Task: estimate the DFT-PBEsol result for cubic perovskite CsCaF3 in Pm-3m.
Answer: Hill-averaged shear modulus GH 29.17 GPa, polycrystalline Young's modulus (Hill) 74.01 GPa, single-crystal elastic constant C11 107.1 GPa, single-crystal elastic constant C12 26.37 GPa and single-crystal elastic constant C44 23.42 GPa
When it is measured, the shear modulus is 30.6 GPa (Voigt average of measured elastic constants), the C11 is 102 GPa, the C12 is 25.3 GPa and the C44 is 25.5 GPa.

Task: estimate the DFT (LDA) result for NaCl-type potassium hydride.
Answer: Hill-averaged shear modulus GH 12.62 GPa, polycrystalline Young's modulus (Hill) 30.54 GPa, single-crystal elastic constant C11 39.91 GPa, single-crystal elastic constant C12 6.37 GPa, single-crystal elastic constant C44 10.42 GPa and largest normal-mode wavenumber at the simulation cell's Brillouin-zone center 685.7 cm-1

Task: estimate the DFT-PBEsol result for B2NAs in P-4m2.
Answer: Hill-averaged shear modulus GH 174.2 GPa, polycrystalline Young's modulus (Hill) 407.7 GPa, single-crystal elastic constant C11 438.5 GPa, single-crystal elastic constant C12 54.27 GPa, single-crystal elastic constant C13 106.5 GPa and single-crystal elastic constant C33 445.6 GPa

Task: estimate the DFT-PBEsol result for rock-salt RbI in Fm-3m.
Answer: Hill-averaged shear modulus GH 5.29 GPa, polycrystalline Young's modulus (Hill) 13.69 GPa, single-crystal elastic constant C11 27.36 GPa, single-crystal elastic constant C12 2.92 GPa and single-crystal elastic constant C44 2.78 GPa
In experiments on it, the shear modulus is 5 GPa, the Young's modulus is 13 GPa (polycrystal, 298 K), the C11 is 25.6 GPa (single crystal, 298 K, adiabatic), the C12 is 3.82 GPa (cubic, single crystal, 300 K) and the C44 is 2.81 GPa (rock salt, single crystal).

Q: What does DFT-PBEsol give for B1 zinc monosulfide?
A: The Hill-averaged shear modulus GH is 51.13 GPa, the polycrystalline Young's modulus (Hill) is 131.1 GPa, the total energy per atom referenced to the zinc-blende (B3) structure is 270.9 meV per atom, the isotropic Poisson ratio (VRH) is 0.281, the aggregate compressional wave velocity VP is 5.734 km/s and the polycrystalline transverse sound velocity is 3.162 km/s.
In the lab, ZnS (phase not stated) shows a Young's modulus of 74 GPa (CVD). In the lab, ZnS (sphalerite, F-43m) shows a Poisson's ratio of 0.31, a longitudinal speed of sound of 5.31 km/s (mean value for mineral) and a transverse speed of sound of 2.56 km/s. In the lab, ZnS (β, F-43m) shows a shear modulus of 31.2 GPa.

Q: What does DFT-PBEsol give for Sc3AlN4 in I4/mmm (+1% biaxial strain in the (001) plane)?
A: The Hill-averaged shear modulus GH is 158.9 GPa, the polycrystalline Young's modulus (Hill) is 379.2 GPa, the single-crystal elastic constant C11 is 361.9 GPa, the single-crystal elastic constant C12 is 101.8 GPa and the single-crystal elastic constant C13 is 123.7 GPa.

Q: What does DFT-PBEsol give for AlScYN3 in P3m1 ((0001)-plane biaxial strain: -1%)?
A: The Hill-averaged shear modulus GH is 131.0 GPa, the polycrystalline Young's modulus (Hill) is 326.9 GPa, the single-crystal elastic constant C11 is 395.0 GPa, the single-crystal elastic constant C12 is 141.8 GPa and the single-crystal elastic constant C13 is 104.1 GPa.

Task: estimate the PET-OMAD-S (machine-learned potential) result for B1 strontium monoxide.
Answer: Hill-averaged shear modulus GH 55.85 GPa, polycrystalline Young's modulus (Hill) 138.4 GPa, single-crystal elastic constant C11 173.5 GPa, single-crystal elastic constant C12 45.69 GPa, single-crystal elastic constant C44 51.05 GPa and isotropic Poisson ratio (VRH) 0.239
Experiment gives it a shear modulus of 59.1 GPa (rock salt, single crystal, 298 K, Hill average from single-crystal constants, ultrasonic pulse), a Young's modulus of 143 GPa (cubic, polycrystal, 293 K), a C11 of 160.1 GPa (rock salt, single crystal), a C12 of 42.5 GPa (single crystal, 240 K), a C44 of 56 GPa (NaCl type, single crystal, 298 K) and a Poisson's ratio of 0.235 (isotropic average of measured elastic constants).

Q: What does DFT-PBEsol give for AlBN2 in P3m1 ((10-10)-plane biaxial strain: -1.2%)?
A: The Hill-averaged shear modulus GH is 140.7 GPa, the polycrystalline Young's modulus (Hill) is 358.8 GPa, the strain energy Es is 4.215 meV per atom, the average in-plane stress (tensile positive) is -6.756 GPa and the isotropic Poisson ratio (VRH) is 0.275.

Q: What does PET-OMAD-S (machine-learned potential) give for half-Heusler SnAuSc in F-43m?
A: The Hill-averaged shear modulus GH is 43.72 GPa, the polycrystalline Young's modulus (Hill) is 113.6 GPa, the single-crystal elastic constant C11 is 135.2 GPa, the single-crystal elastic constant C12 is 73.78 GPa, the single-crystal elastic constant C44 is 55.38 GPa and the isotropic Poisson ratio (VRH) is 0.299.

Q: What does PET-OMAD-S (machine-learned potential) give for Zr3NbC4 in Pm-3m?
A: The Hill-averaged shear modulus GH is 152.3 GPa, the polycrystalline Young's modulus (Hill) is 373.6 GPa, the largest normal-mode wavenumber at the simulation cell's Brillouin-zone center is 560.7 cm-1, the enthalpy of mixing ΔH_mix from the Fm-3m end members ZrC and NbC is -27.39 meV per atom, the isotropic Poisson ratio (VRH) is 0.226 and the aggregate compressional wave velocity VP is 7.819 km/s.

Task: estimate the SevenNet-0 (machine-learned potential) result for AlRu2Nb in P4/mmm.
Answer: Hill-averaged shear modulus GH 50.27 GPa, polycrystalline Young's modulus (Hill) 140.2 GPa, single-crystal elastic constant C11 276.4 GPa, single-crystal elastic constant C12 183.5 GPa, single-crystal elastic constant C13 197.0 GPa and single-crystal elastic constant C33 284.2 GPa